First-principles data

crystal	space group	system	functional	remark	computed energy band gap [eV]	expt.
tetragonal WSiC2	I-42d, no. 122	(001) plane strained biaxially by +1%	r2SCAN	-	0.00	-
trigonal Cr3O	P-31c, no. 163	-	PBE	-	0.00	-
Sr2NiMoO6	Fm-3m	+2% biaxial strain in the (001) plane	LDA	doubtful: the gap is so narrow that the bands may be crossed or inverted	0.04	Sr2NiMoO6 (I4/m): band gap = 2.1 eV (nanostructure, optical absorption)
tetragonal ordered Ge0.5Si0.5O2	I-4, no. 82	-	PBE	-	4.55	-
trigonal ordered Ga0.5Al0.5As	P3m1, no. 156	-	GW (G₀W₀@PBEsol)	-	1.48	-
cubic perovskite PbSnO3	-	under 9 GPa pressure	GW (G₀W₀@PBE)	-	3.41	PbSnO3 (Fd-3m) at ambient pressure: band gap = 2.8 eV (powder, UV-vis diffuse reflectance)
AlB2-type VB2	P6/mmm, no. 191	-	TPSS	-	0.00	band gap = 0 eV (a metal, no gap)
willemite-II Si3N4	I-43d	at 8 GPa	PBE0@PBE	-	6.29	Si3N4 (amorphous) at ambient pressure: band gap = 5.0 eV (298 K)
c-HfO2	-	-	PBE	-	3.99	HfO2 (phase not stated): band gap = 5.8 eV
rhombohedral Al4C3	-	(0001) plane strained biaxially by +1.5%	HSE06	-	2.15	unstrained Al4C3 (R-3m): band gap = 2.3 eV (single crystal, optical absorption)
trigonal CuInTe2	P3m1, no. 156	-	B3PW91	-	0.00	CuInTe2 (I-42d): band gap = 0.96 eV
tetragonal Na4SnS4	P-42_1c, no. 114	-2% [110] uniaxial strain	HSE06@PBE	-	3.03	unstrained Na4SnS4 (tetragonal, second modification): band gap = 3.25 eV